First-principles data

crystal, space group, case, experiment, method, remark, result
wurtzite GaN with 25% Gd on the cation sublattice, -, "0 GPa, Ga36Gd12N48 quasirandom supercell, single configuration", -, r2SCAN meta-GGA, not checked against measurements, a-axis length 3.355 angstrom; lattice constant c 5.320 angstrom
"polar orthorhombic (Pca21) ZrO2 with Ga on 6.25% of the cation sites, Sc on 6.25% of the cation sites and compensating vacancies on 3.12% of the O sites", -, "stress-free, one quasi-random Zr28Ga2Sc2O62 cell", -, r2SCAN+rVV10, not checked against measurements; the polar phase is strongly distorted, a-axis length 5.257 angstrom; lattice constant b 5.062 angstrom; lattice constant c 5.080 angstrom
(10-10)-oriented 180° domain wall in Ga0.667In0.333N with the wurtzite structure, -, "zigzag IDB*, single disorder realization, 216 sites", -, r2SCAN+rVV10, -, single-domain lattice constant a 3.296 angstrom; c_single-domain 5.346 angstrom
polar orthorhombic (Pca21) ZrO2 with Gd on 6.25% of the cation sites and compensating vacancies on 1.56% of the O sites, -, "(001) film at +1% biaxial strain, one quasi-random Zr30Gd2O63 cell", -, DFT-LDA, not checked against measurements, a-axis length 5.268 angstrom; lattice constant b 5.093 angstrom; lattice constant c 5.038 angstrom
Zn-doped rutile TiO2 with 1 Zn replacing Ti and 1 O vacancy per 12 formula units, -, "most favorable arrangement found, cell and ions relaxed, space group Pm, axes referred to ideal rutile, a ≤ b", -, DFT-LDA, not checked against measurements, unit-cell dimension a 4.564 angstrom; lattice parameter b 4.564 angstrom; lattice parameter c 2.931 angstrom; cell volume per formula unit 30.52 Å³; maximum deviation of the cell angles from 90° 1.1 °
zinc blende GaN co-doped with 16.7% Be and 16.7% Sn on the cation sites, -, "0 GPa, Ga32Be8Sn8N48 quasirandom supercell, single configuration", -, DFT-LDA, not checked against measurements, a-axis length 4.447 angstrom
planar-constrained hexagonal h-AlN with 8.33% of the cations replaced by Ca and 8.33% by Si, -, "0 GPa, Al40Ca4Si4N48 quasirandom supercell, single configuration", -, DFT (PBEsol), not checked against measurements, a-axis length 3.351 angstrom; lattice constant c 4.181 angstrom
B-doped rocksalt Ga0.75Sc0.25N with 12.5% of the cation sites substituted, -, "0 GPa, Ga30Sc12B6N48 quasirandom supercell, single configuration", -, DFT-LDA, not checked against measurements, a-axis length 4.269 angstrom
Ga0.75Sc0.25N in the rock-salt (B1) structure with O replacing 6.25% of the anions and 2.08% of the cation sites left vacant for charge compensation, -, "0 GPa, Ga35Sc12N45O3 quasirandom supercell, single configuration", -, r2SCAN meta-GGA, not checked against measurements, a-axis length 4.298 angstrom
hexagonal YMgAg, P-62m, -, "a = 7.661, c = 4.138 Å", r2SCAN meta-GGA, -, unit cell dimension a 7.663 angstrom; lattice parameter c 4.155 angstrom
hexagonal NbS, P-6m2, -, "a = 3.32, c = 3.23 Å (WC type, S-poor, in equilibrium with Nb, X-ray powder diffraction)", RPBE, -, unit cell dimension a 3.323 angstrom; lattice parameter c 3.336 angstrom
"lutetium-doped Ga0.75Sc0.25N, hexagonal BN-like polymorph with planarity enforced, 16.7% cation-site doping", -, "0 GPa, Ga28Sc12Lu8N48 quasirandom supercell, single configuration", -, DFT (PBEsol), not checked against measurements, a-axis length 3.514 angstrom; lattice constant c 4.587 angstrom